At the PBEsol+D3(BJ) level, RbCl3 in R-3m shows a formation enthalpy of -1.2 eV/atom. At the PET-OMat-S (machine-learned potential) level, Y2MoCo2 in Immm shows a formation enthalpy of -0.1 eV/atom. At the DFT (LDA) level, W3MoS2Se4Te2 in P3m1 (remark: doubtful: it includes the strain energy of another functional's geometry) shows a formation enthalpy of -0.6 eV/atom. At the DFT (PBEsol) level, LaCuO2 in P63/mmc shows a formation enthalpy of -2.4 eV/atom. At the r2SCAN+rVV10 level, Co2Cu2NiAl5 in P-1 (remark: doubtful: it includes the strain energy of another functional's geometry) shows a formation enthalpy of -0.4 eV/atom. At the hybrid DFT (HSE06) level, CsSn4Bi3 in P4/mmm (remark: doubtful: it includes the strain energy of another functional's geometry) shows a formation enthalpy of 0.0 eV/atom. According to WC, Pb5SnSe6 in C2/m has a formation enthalpy of -0.6 eV/atom. At the DFT (r2SCAN) level, Sc4InN5 in I4/m shows a formation enthalpy of -1.7 eV/atom. At the MACE-MPA-0 (machine-learned potential) level, Zr2PdLi3Al2 in P3m1 shows a formation enthalpy of -0.1 eV/atom. At the MACE-MPA-0 (machine-learned potential) level, cubic antiperovskite Sr3SiO in Pm-3m shows a formation enthalpy of -1.4 eV/atom. According to DFT (PBEsol), Sr4Zr4O11 in Amm2 has a formation enthalpy of -3.2 eV/atom. According to mBEEF, Pb2AlTaO6 in R-3 (remark: doubtful: it includes the strain energy of another functional's geometry) has a formation enthalpy of -2.4 eV/atom. According to PET-OMat-S (machine-learned potential), Cu2TlSe2 in I4/mmm has a formation enthalpy of -0.3 eV/atom. In experiments on Cu2TlSe2 (I4/mmm), the formation enthalpy is -0.2459 eV/atom (298 K, EMF of cells with a Cu+ solid electrolyte). According to PET-OMAD-S (machine-learned potential), Cs3Rb2AuSbAs in R3m has a formation enthalpy of -0.4 eV/atom. According to DFT (PBEsol), PbVS3 in Cmc21 has a formation enthalpy of -0.6 eV/atom. At the DFT (r2SCAN) level, TaNbAl6 in Cmmm shows a formation enthalpy of -0.4 eV/atom. According to DFT (PBEsol), FrCu3S2 in P-3m1 has a formation enthalpy of -0.5 eV/atom. At the DFT (r2SCAN) level, LuSc5SiSe3S2 in Cm shows a formation enthalpy of -1.8 eV/atom. According to DFT (r2SCAN), Pd4Ni3Sn2 in C2/m (remark: doubtful: it includes the strain energy of another functional's geometry) has a formation enthalpy of -0.2 eV/atom. At the DFT (r2SCAN) level, Sn2TiO4 in P42/mbc shows a formation enthalpy of -2.2 eV/atom. According to PBEsol+D3(BJ), Rb4Mg2SnSi in Amm2 has a formation enthalpy of -0.1 eV/atom. At the DFT (PBEsol) level, Y3Co2Si3 in C2/m shows a formation enthalpy of -0.7 eV/atom. At the vdW-DF2 level, Lu3S4 in C2/m (remark: doubtful: it includes the strain energy of another functional's geometry) shows a formation enthalpy of -2.2 eV/atom. According to DFT (PBEsol), Fe2Pd8Ga in C2/m has a formation enthalpy of -0.2 eV/atom.